Simulation summary

InAlP2 (P3m1) | HSE06@PBE | theoretical band gap 2.16 eV [expt.: In0.5Al0.5P (zincblende random alloy, F-43m): smallest direct gap = 2.6 eV (film, low-temperature optical absorption)]
marcasite iron ditelluride (#58) | DFT (PBEsol) | lattice constant a 5.175 Å | lattice constant b 6.162 Å | lattice constant c 3.834 Å | density 8.451 g/cm³ | mean distance to the nearest neighbour 2.515 Å [expt.: a = 5.29, b = 6.27, c = 3.86 Å (on the paper's own axes), density = 8.094 g/cm³ (frohbergite, X-ray)]
ordered Sc0.5In0.5N (#156) | GW (G₀W₀@PBE) | theoretical smallest direct gap 2.212 eV
L10 PtCd | DFT (PBEsol) | bulk modulus 170 GPa
TaW3 (Pm-3m) | TPSS | density of states within about 0.2 eV of the Fermi level 1.356 states/eV per atom | mean Fermi velocity 3.690 10⁵ m/s
3C-carborundum, uniaxial strain ∥ [001]: -2% | PET-OMAD-S (machine-learned potential) | energy relative to the unstrained cell 3.745 meV/atom | uniaxial stress, positive in tension -5.715 GPa
Cd2PbS3 (#119) | DFT (PBEsol) | density 5.255 g/cm³ | mean distance to the nearest neighbour 2.584 Å | lattice constant a 4.241 Å | lattice constant c 18.55 Å | mean distance from the Pb site to its 4 nearest neighbours 2.812 Å
ordered Ge0.25Si0.75 (#156) | HSE06@PBE | theoretical smallest direct gap 1.317 eV
Mo2CGe (#194) | DFT (PBE) | density of states within about 0.2 eV of the Fermi level 0.559 states/eV per atom
CaZn2P2 (#164) | DFT-LDA | volume 18.0 Å³/atom [expt.: volume = 19.31 Å³/atom (diffraction)]
NbAlN2 (#156), using the WAlN2 cell parameters | r2SCAN meta-GGA | resistivity times mean free path, ρλ (in the basal plane) 22.01 10⁻¹⁶ Ω m² | resistivity times mean free path, ρλ (along c) 16.02 10⁻¹⁶ Ω m²
AgNiAl3 (#156) | r2SCAN meta-GGA | resistivity at 300 K 6.4 μΩ cm
lanthanum aluminum germanide (LaAlGe) (#109) | DFT (PBEsol) (remark: doubtful) | density of states within about 0.2 eV of the Fermi level 0.191 states/eV per atom
δ′-niobium(III) nitride (#194) | WC | density of states within about 0.2 eV of the Fermi level 0.202 states/eV per atom | mean Fermi velocity 4.710 10⁵ m/s
B2 CoGa, using the CoAl cell parameters | DFT-LDA | theoretical band gap 0.00 eV
fluorite-type strontium dichloride (#225) | PBE+D3(BJ) | volume 28.0 Å³/atom [expt.: volume = 28.30 Å³/atom (diffraction)]
Li3In2 (R-3m) | r2SCAN meta-GGA | volume 18.9 Å³/atom [expt.: volume = 19.18 Å³/atom (diffraction)]
hcp Ag (P63/mmc), -0.5% biaxial strain in the (0001) plane | DFT (PBEsol) | resistivity times mean free path, ρλ (in the basal plane) 7.968 10⁻¹⁶ Ω m² | resistivity times mean free path, ρλ (along c) 8.718 10⁻¹⁶ Ω m² | mean in-plane stress, positive in tension -0.996 GPa
ordered PdGe0.5Si0.5 (#25) | DFT (PBEsol) | bulk modulus 158 GPa
YAgSn (P63mc) | DFT (PBEsol) (remark: doubtful) | resistivity at 300 K 27.0 μΩ cm
bct indium metal, uniaxial strain ∥ [100]: +2% | AM05 | density of states within about 0.2 eV of the Fermi level 0.441 states/eV per atom | mean Fermi velocity 15.27 10⁵ m/s | Drude plasma energy (mean over directions) 10.81 eV | resistivity times mean free path, ρλ (mean over directions) 6.910 10⁻¹⁶ Ω m² | uniaxial stress, positive in tension -0.041 GPa [expt.: unstrained In (I4/mmm): plasma energy = 10.9 eV (unrestricted Drude plus two-Lorentz fit)]
LaHg (R-3m) | r2SCAN meta-GGA | density of states within about 0.4 eV of the Fermi level 1.101 states/eV per atom
NiCuAl2 (#123), using the PtCuAl2 cell parameters | PET-OMat-S (machine-learned potential) | lowest optical phonon at the zone centre (negative if imaginary) 105.8 cm⁻¹
BPS4 (I-4) | PBE0@PBE | theoretical band gap 3.98 eV [expt.: BPS4 (alloy, Ibam): band gap = 3.3 eV (UV-vis-NIR spectroscopy)]
TaVWC2 (#160) | DFT (PBEsol) | density 12.97 g/cm³ | mean distance to the nearest neighbour 2.104 Å | lattice constant a 3.018 Å | lattice constant c 21.41 Å | mean distance from the Ta site to its 3 nearest neighbours 2.137 Å
SrAg2Ge2 (I4/mmm) | DFT (PBEsol) | elastic constant C33 124.9 GPa | elastic constant C44 42.08 GPa | Poisson's ratio (Hill average) 0.284 | longitudinal speed of sound in a polycrystal 4.128 km/s | transverse speed of sound in a polycrystal 2.266 km/s | elastic Debye temperature 273.2 K
CrB-type YSi (Cmcm) | optB88-vdW (remark: doubtful) | mean Fermi velocity 4.340 10⁵ m/s
NbMo (#67) | DFT (PBE) | density of states within about 0.2 eV of the Fermi level 0.656 states/eV per atom | mean Fermi velocity 6.121 10⁵ m/s
zinc-blende cadmium(II) sulfide (#216), +2.4% (001) biaxial strain | PET-OMAD-S (machine-learned potential) | energy relative to the unstrained cell 3.825 meV/atom | mean in-plane stress, positive in tension 1.053 GPa
Ti2Cd (#139), -0.8% (001) biaxial strain | vdW-DF-C09 | density of states within about 0.2 eV of the Fermi level 0.610 states/eV per atom | mean Fermi velocity 2.980 10⁵ m/s | energy relative to the unstrained cell 1.119 meV/atom | mean in-plane stress, positive in tension -1.445 GPa
zinc silicon nitride (ZnSiN2) (#160), -1.5% (0001) biaxial strain | DFT (PBEsol) | transverse speed of sound in a polycrystal 4.388 km/s | elastic Debye temperature 672.6 K
CsCl-type ruthenium monosilicide | DFT (PBEsol) (remark: without LO-TO splitting) | highest zone-center phonon 237 cm-1